Simulation summary

* TaWN in P3m1, no. 156: PET-OMat-S (machine-learned potential) bulk modulus B0 266 GPa
* Al3P2As in I-4m2, no. 119: PBEsol bulk modulus B0 82 GPa
* ordered LiBr0.75Cl0.25 in Pm-3m, no. 221: PBEsol bulk modulus B0 30 GPa
* β-AgI in P63mc, at 1 GPa: PBEsol bulk modulus B0 39 GPa [measured: AgI (B4, P63mc) at ambient pressure: bulk modulus = 24 GPa (295 K)]
* ordered InP0.5Sb0.5 in R3m, no. 160: PBEsol bulk modulus B0 51 GPa
* Mg2TiSiO6 in R3, no. 146: PBEsol bulk modulus B0 186 GPa
* K3OI in Pm-3m: PBEsol bulk modulus B0 21 GPa
* LiCu2 in P6/mmm: r2SCAN bulk modulus B0 86 GPa
* ordered Mg0.5Zn0.5O in R-3m, no. 166, uniaxially strained by -0.8% along [1-100]: PBEsol bulk modulus B0 175 GPa
* Ru4TiAl3 in Im-3m: MACE-MPA-0 (machine-learned potential) bulk modulus B0 189 GPa
* B2 YAg: PET-OMAD-S (machine-learned potential) bulk modulus B0 68 GPa [measured: bulk modulus = 70.1 GPa (single crystal, from measured single-crystal elastic constants)]
* WC-type TaC in P-6m2: PBEsol bulk modulus B0 311 GPa [measured: TaC (Fm-3m): bulk modulus = 330 GPa (298 K, isothermal)]
* ordered Ge0.5Si0.5C in P-6m2, no. 187, +1.5% shear deformation between [11-20] and [0001]: PBE+D3(BJ) bulk modulus B0 87 GPa
* InBN2 in P-4m2, no. 115: LDA bulk modulus B0 233 GPa
* cubic GaAs: PBEsol bulk modulus B0 69 GPa [measured: bulk modulus = 76 GPa (polycrystal, 298 K)]
* SrGa2 in P6/mmm: PET-OMAD-S (machine-learned potential) bulk modulus B0 40 GPa
* ordered K0.75Li0.25I in Pm-3m, no. 221: PBEsol bulk modulus B0 14 GPa
* Ru5Ir in R32, no. 155: PBEsol bulk modulus B0 357 GPa
* InAl2As3 in P3m1, no. 156: PET-OMAD-S (machine-learned potential) bulk modulus B0 62 GPa
* 1T-SnS2, -0.8% isotropic strain within the (0001) plane: PBE+D3(BJ) bulk modulus B0 38 GPa [measured: unstrained SnS2 (P-3m1): bulk modulus = 27.9 GPa]
* Al3P2Sb in P3m1, no. 156: PBEsol bulk modulus B0 71 GPa
* rutile SnO2 in P42/mnm: PBEsol bulk modulus B0 190 GPa [measured: bulk modulus = 212.3 GPa (single crystal, 298 K, ultrasonic pulse superposition)]
* LaNi2P2 in I4/mmm, no. 139: PBEsol bulk modulus B0 139 GPa
* GeC in R-3m, -2.4% biaxial strain in the (0001) plane: PBEsol bulk modulus B0 196 GPa